crystal  space group  system  measured  method  remark  result
MgYCu<sub>2</sub>  P6<sub>3</sub>/mmc, hexagonal  -  -  MS-B86bl  -  near-Fermi-level density of states (DOS, window half-width ≈ 0.2 eV) 0.731 states/eV per atom
Rb<sub>2</sub>InBiBr<sub>5</sub>Cl  P1, triclinic  -  -  DFT (PBEsol)  -  longitudinal acoustic velocity (polycrystalline average) 2.281 km s⁻¹; speed of sound (shear waves, polycrystal) 1.071 km s⁻¹; Debye temperature from elastic constants 106.8 K
K<sub>2</sub>CdHgSb<sub>2</sub>  P-6m2, hexagonal  -  -  HSE03  -  calculated E<sub>gap</sub> 0.0 eV
BeCd<sub>3</sub>O<sub>4</sub>  I-42m, tetragonal  -  -  DFT (r2SCAN)  doubtful  low-frequency dielectric constant 11
Cs2PdCuCl6  I4/mmm  -  -  DFT (PBEsol)  -  volume 24 Å³/atom
WP<sub>2</sub> (tungsten diphosphide)  C2/m, monoclinic  +3.6% shear deformation between [100] and [010]  -  DFT-LDA  -  near-Fermi-level density of states (DOS, window half-width ≈ 0.2 eV) 0.287 states/eV per atom
Y2ZrN3  P-3m1  at 12 GPa  -  PBEsol+SOC  -  calculated E<sub>gap</sub> 0.0 eV
Ta<sub>3</sub>MoW<sub>4</sub>  Cmmm, orthorhombic  -  -  r²SCAN+D3(BJ)-ATM  -  formation enthalpy -0.1 eV/atom
Na<sub>2</sub>MgCl<sub>4</sub>  Cmmm, orthorhombic  -  Na2MgCl4 (Pbam): refractive index 1.6 (at 589 nm, greatest principal value)  HSE06+BSE  -  exciton binding energy (lowest direct state) 0.891 eV; spectral position of the lowest-energy bright exciton 5.783 eV; n at 589 nm including e–h interaction 1.727
Ru<sub>2</sub>TiAl<sub>3</sub>  Amm2, orthorhombic  -  -  PET-OMat-S (machine-learned potential)  -  speed of sound (shear waves, polycrystal) 3.452 km s⁻¹; Debye temperature from elastic constants 469.9 K
Cd<sub>2</sub>MnSe<sub>3</sub>  P6<sub>3</sub>mc, hexagonal  -  -  DFT (PBEsol)  not the ground state  total magnetic moment per atom 0.8 μ_B/atom
MgSr<sub>2</sub>Zn  Fm-3m, cubic  -  -  DFT (PBEsol)  -  density ρ 3.502 g/cm³; average nearest-neighbour interatomic distance 3.442 Å; lattice parameter along the a axis 7.950 Å; Sr-site bond length averaged over the 8 nearest neighbours 3.442 Å
Hf<sub>3</sub>Nb<sub>3</sub>Pd<sub>2</sub>  Immm, orthorhombic  -  -  DFT (r2SCAN)  -  mean Hf–neighbor distance (14 nearest neighbors) 3.104 Å
Ca2ZnAl  Cmcm  -  -  r²SCAN+D3(BJ)-ATM  -  near-Fermi-level density of states (DOS, window half-width ≈ 0.2 eV) 0.614 states/eV per atom
Zn<sub>2</sub>LaCu  F-43m, cubic  -  -  DFT (PBEsol)  -  formation enthalpy -0.2 eV/atom
Sr6SbAs2Br3  C2/m  -  -  DFT (PBEsol)  -  bulk modulus 28 GPa
Nb<sub>2</sub>CuAg<sub>3</sub>  P-6m2, hexagonal  -  -  MACE-MPA-0 (machine-learned potential)  -  speed of sound (shear waves, polycrystal) 2.055 km s⁻¹; Debye temperature from elastic constants 269.9 K
Cu<sub>3</sub>Sn<sub>2</sub>Pb  R32, rhombohedral  -  -  PET-OMat-S (machine-learned potential)  -  formation enthalpy 0.0 eV/atom
Al2GaInN4  R-3m, No. 166  under an applied pressure of 10 GPa  -  DFT (r2SCAN)  -  volume 9 Å³/atom
Ni<sub>6</sub>CoSb  P-6m2, hexagonal  -  -  DFT-LDA  -  near-Fermi-level density of states (DOS, window half-width ≈ 0.2 eV) 1.192 states/eV per atom; spin polarization near E<sub>F</sub> -53.68 %; maximum local spin moment 1.699 Bohr magnetons
WMo3SSe7  P3m1  at 6 GPa  -  GW (G₀W₀@r²SCAN)  -  calculated E<sub>gap</sub> 0.8 eV
Hf<sub>4</sub>GeC<sub>2</sub>S  P-6m2, hexagonal  -  -  DFT (r2SCAN)  -  formation enthalpy -1.2 eV/atom
SrMgAgSi<sub>2</sub>  I-4m2, tetragonal  -  -  PET-OMat-S (machine-learned potential)  -  C<sub>44</sub> 51.58 GPa; Poisson's ratio (Hill) 0.201; longitudinal acoustic velocity (polycrystalline average) 5.218 km s⁻¹; speed of sound (shear waves, polycrystal) 3.191 km s⁻¹; Debye temperature from elastic constants 378.6 K
La2ZnTiO6  R-3  -  La2ZnTiO6 (P21/c): volume 12.33 Å³/atom (diffraction)  DFT-LDA  -  volume 12 Å³/atom